Computed values

Compound & Symmetry & System & experiment & Functional & Remark & Result \\
\hline
TaIr3Al2 & P4/mmm & (001) surface & - & r²SCAN & - & surface energy per unit area 2.8 J m-2 \\
rhombohedral BiAlO₃ & - & - & - & G0W0 from r2SCAN (with r2SCAN's spin-orbit coupling added) & - & calculated direct bandgap E_g,dir (G0W0 with SOC) 3.88 eV; calculated G0W0+SOC direct–fundamental gap difference 0.12 eV \\
Y2Ni & C2/m & - & - & r²SCAN & the magnetic order is undecided & largest atomic magnetic moment 0.09 μB; volume magnetization μ_0M 0.09 T; absolute value of the spin polarization at E_F 27 % \\
hexagonal TbZn₃P₃ & #194 & - & - & r²SCAN & - & ΔE for the lowest-energy site swap of two unlike atoms 2.09 eV \\
LaAu5Zn & I-4m2 & - & - & r²SCAN & - & heat of formation -0.5 eV per atom \\
CuTaO3 & Cmcm & - & - & derived from a search for surface states (r2SCAN) & a learned potential puts a cut that couldn't be used 0.23 J/m² lower; the crystal distorts in a learned potential & semilocal E_g(surface)/E_g(bulk) 100 % \\
monoclinic Mg₁₇AuAl₁₁(001) slab & #8 & - & - & r²SCAN & on the first side of (001), next to Mg & dissociation barrier of adsorbed NH₃ (r2SCAN) 1.29 eV; energy barrier for dissociating gaseous NH₃ on the surface (r²SCAN) 0.41 eV; r2SCAN dissociative adsorption energy of NH₃ (adjacent fragments) -1.42 eV; DFT-r2SCAN transition-state energy for bond cleavage in NH₃ 0.409 eV \\
Sc2TcAg & P4/mmm & - & - & r2SCAN+rVV10 & - & elastic shear modulus 37 GPa; modulus of elasticity 100 GPa \\
triclinic ordered In₀.₂₅Ga₁.₇₅O₃ & #2 & - & - & HSE06 (on a learned potential's structures, which DFT didn't relax again where its forces were small, with any size correction from that potential's own relaxations, and in HSE06's lattice) & - & HSE06 migration barrier of interstitial Cu along the lowest-energy path 0.379 eV \\
triclinic Rb₄In₂Te₅ & #2 & - & - & r2SCAN+rVV10 & - & magnetic moment 0.0 μB/atom \\
orthorhombic Ba₂Sc₂O₅(010) slab & #55 & - & - & r²SCAN & with the H2O split & E_ads(H₂O) on a metal or metalloid ion -1.71 eV \\
antiperovskite Ca3SnO & Pm-3m & - & - & r2SCAN+rVV10 & - & elastic shear modulus 53 GPa; modulus of elasticity 124 GPa \\
monoclinic Ag₂Zn₃F₈ & #12 & Mn incorporated on the Zn sublattice & - & the study of a defect in HSE06 (with r2SCAN's lattice and size correction) & - & donor ionisation energy E_C − E_D calculated with HSE06 2.24 eV; HSE06 depth of the defect's deepest level from the nearer band edge 1.36 eV \\
monoclinic Hf₃Be₂B₄(112) slab & #12 & - & - & r²SCAN & - & surface energy per unit area 2.9 J m-2 \\
Mg4NiSn & Immm & (001) surface, no spin & - & r²SCAN & - & surface energy per unit area 0.6 J m-2 \\
trigonal TiNbGaC & #164 & - & - & r²SCAN & - & calculated electronic band gap 0.0 eV \\
tetragonal WMn₂Ni₉ & #123 & - & - & r²SCAN & - & smallest principal plasma frequency 1.03 eV; plasma frequency maximized over polarization directions 3.34 eV; resistivity–mean free path product 17.6 10⁻¹⁶ Ω m²; (ρλ)_min (best transport axis) 12.2 10⁻¹⁶ Ω m²; ρ × λ (worst-case axis) 138.0 10⁻¹⁶ Ω m²; square root of the Fermi-surface average of v_F² 2.57 10⁵ m/s \\
Hf15SnO32 & P1 & - & - & a learned potential, on slabs that it relaxed and DFT didn't & - & area-weighted surface energy of the Wulff shape (MLIP-relaxed slabs, no DFT relaxation) 1.56 J m-2; Wulff area fraction of the main facet family from slabs relaxed with a machine-learning potential but not with DFT 25 %; flatness of the Wulff polyhedron based on surface slabs relaxed only with a machine-learned force field 1.11; Wulff shape elongation (MLIP-relaxed slabs, no DFT relaxation) 1.03; sphericity Ψ of the Wulff construction from slabs optimized with a machine-learned interatomic potential and not with DFT 0.886 \\
triclinic Sr₂₄YIr₇O₄₈ & #2 & - & - & r²SCAN & - & heat of formation -2.3 eV per atom \\
tetragonal Gd₂NiO₄(110) slab & #139 & - & - & HSE06, as a correction to r2SCAN+U+rVV10 & about 1.0 eV less on a face of like energy; the crystal distorts in a learned potential & HSE06 ionisation potential (IP) 5.57 eV; E_vac − E_CBM (HSE06, most stable face) 2.91 eV \\
orthorhombic Mg₂MnPd₅(201) slab & #55 & - & - & RPBE & - & RPBE adsorption energy of H -0.41 eV \\
MnCo2 & P-3m1 & interstitial H & - & r²SCAN & - & binding energy for single-H insertion -0.36 eV; effective volume of one added hydrogen atom 3.6 Å³; change in total magnetization of the cell upon insertion of one H atom 0.07 μB; net magnetic moment reduction caused by one added H atom -0.07 μB \\
tetragonal TbCo₂Ge₂ & #139 & - & - & r²SCAN & 4f moments left out & largest atomic magnetic moment 0.93 μB; volume magnetization μ_0M 0.00 T; absolute value of the spin polarization at E_F 0.00 %; magnetic energy difference ΔE = E_other − E_FM (lowest-energy other order) -31 meV per magnetic atom \\
orthorhombic Bi₂Se₃ & #62 & - & Bi2Se3 (R-3m): density 7.7 g/cm³ (293 K), cohesive energy 2.62 eV per atom (heats of formation) & r2SCAN+rVV10 & - & mass density 7.65 g/cm3; crystal binding energy relative to isolated atoms 3.07 eV per atom \\
tetragonal YZrMn₄Ge₄(102) slab & #123 & - & - & r²SCAN & - & WF 3.9 eV \\
rock-salt SnSe & - & - & volume 27.27 Å³/atom (diffraction) & r2SCAN+rVV10 & - & average volume per atom 27 Å^3/atom \\
tetragonal In₂AlP₃ & #119 & start: r²SCAN & - & G0W0 from r2SCAN & - & smallest direct quasiparticle gap from G0W0 on top of r2SCAN 2.23 eV; ΔE_g (direct minus fundamental, G0W0 from r²SCAN) 0.00 eV \\
orthorhombic Ba₃Bi₂O & #55 & treated as non-magnetic & - & r²SCAN & - & heat of formation -1.7 eV per atom \\
hexagonal Ni₃N & - & - & - & revTPSS & - & average volume per atom 10 Å^3/atom \\
cubic Zn₂Ge₃O₈ & #212 & - & - & r2SCAN, for its lowest face & - & γ_s 1.16 J m-2; E_vac − E_VBM for this surface 6.84 eV \\
orthorhombic RbBaPS₄ & #62 & - & - & r²SCAN & - & calculated electronic band gap 2.7 eV \\
orthorhombic MnPtZn₂ & #59 & - & - & r²SCAN & - & largest atomic magnetic moment 3.92 μB; volume magnetization μ_0M 0.00 T; absolute value of the spin polarization at E_F 0.00 %; magnetic energy difference ΔE = E_other − E_FM (lowest-energy other order) -27 meV per magnetic atom \\